Computed values

## Ta2Ba3O3S4 (#173)
DFT (r2SCAN) results
average DOS within approximately ±0.4 eV of the Fermi level: 0.284 states/eV per atom

## RhNiV2 (#63), +3% [100] uniaxial strain
vdW-DF-cx results
computed bandgap energy: 0.0 eV

## Pb2GeSe4 (#11), cell parameters taken from Ba2GeSe4
DFT (PBEsol) results
computed bandgap energy: 0.6 eV
expt.: unstrained Pb2GeSe4 (I-43d): band gap 1.42 eV (optical)

## SnTeS4 (#2)
GW (G0W0 from r2SCAN) results
computed bandgap energy: 1.3 eV

## Ru2CuAl6 (Immm)
MS0 results
computed bandgap energy: 0.0 eV

## ZnMo2C (#166)
SevenNet-0 (machine-learned potential) results
min. optical phonon freq. at Γ (imag. as negative): 74.64 cm^-1

## Al7Ni3Pt2Co2 (#123), (001)-plane biaxial strain: +1%
DFT (PBEsol) results
volume per atom: 12 Å³/atom

## MnSc3Mg2S8 (#166), 2 GPa
hybrid DFT (HSE06) results
computed bandgap energy: 0.0 eV

## PbO2 (#62), (010)-plane biaxial strain: +1.5%
DFT (r2SCAN) results
strain energy: 2.997 meV per atom
average of the two in-plane principal stresses (tension taken as positive): 2.632 GPa

## CrVNb3N5 (#160)
PET-OMat-S (machine-learned potential) results
enthalpy of formation: -0.8 eV per atom

## VInCd2As4 (#82), (001)-plane biaxial strain: +1.5%
hybrid DFT (HSE06) results
remark: doubtful: the k-points may have missed a band edge, or a crossing of bands
computed minimum direct energy gap: 0.975 eV

## ordered GaP0.5Sb0.5 (#156), P3m1 configuration, 12% heteroatomic pairs
SevenNet-0 (machine-learned potential) results
energy difference ΔE with respect to the P3m1 arrangement having 25% dissimilar-atom pairs: -1.237 meV per atom

## AlFe2Ge (#47), P4/mmm configuration, 33% heteroatomic pairs
PBEsol+DMFT results
largest screened d-shell local moment in the paramagnetic phase: 0.285 μ_B
largest instantaneous d-shell magnetic moment: 1.650 μ_B
quasi-particle mass in units of the bare band mass: 1.452

## ordered In0.8Al0.2As (#8)
hybrid DFT (HSE06) results
volume per atom: 27 Å³/atom

## VZrRuN2 (#160)
PBEsol+DMFT results
largest screened d-shell local moment in the paramagnetic phase: 1.431 μ_B
largest instantaneous d-shell magnetic moment: 2.234 μ_B
quasi-particle mass in units of the bare band mass: 2.492

## GaAl3BP5 (#8), +1% [001] uniaxial strain
PET-OMat-S+D3(BJ) (machine-learned potential) results
strain energy: 0.664 meV per atom
uniaxial stress σ (positive in tension): 1.148 GPa

## W2Ta3 (#12)
DFT (PBEsol) results
average DOS within approximately ±0.2 eV of the Fermi level: 0.815 states/eV per atom
Hill-averaged shear modulus G_H: 77.93 GPa
E_Hill: 211.8 GPa
Voigt-Reuss-Hill Poisson ratio ν_VRH: 0.359
longitudinal sound speed in the polycrystalline material: 4.423 km s⁻¹
v_t (polycrystal): 2.076 km s⁻¹
expt.: Ta0.6W0.4 (alloy, Im-3m): Young's modulus 290 GPa (polycrystal, powder metallurgy, read from smoothed curve)

## C10H10Au2Cl2N2O2 (#2)
DFT-LDA results
remark: doubtful
electron effective mass m*: 3.29 m_0

## PbHSeBr (#186)
DFT (r2SCAN) results
volume per atom: 28 Å³/atom

## CuAu-type InCuS2
hybrid DFT (HSE06) results
volume per atom: 21 Å³/atom
expt.: InCuS2 (I-42d): volume 21.04 Å³/atom (diffraction)

## WTiV2S8 (#25)
r2SCAN+D3(BJ) results
bulk modulus B_0: 53 GPa

## Tl3Pd4 (#148)
r2SCAN+SOC results
computed bandgap energy: 0.0 eV

## ZnPd3Sc4 (#123)
DFT (PBEsol) results
enthalpy of formation: -0.8 eV per atom

## Ga6InSb5As2 (#160), (0001)-plane biaxial strain: +1.5%
DFT (PBEsol) results
volume per atom: 28 Å³/atom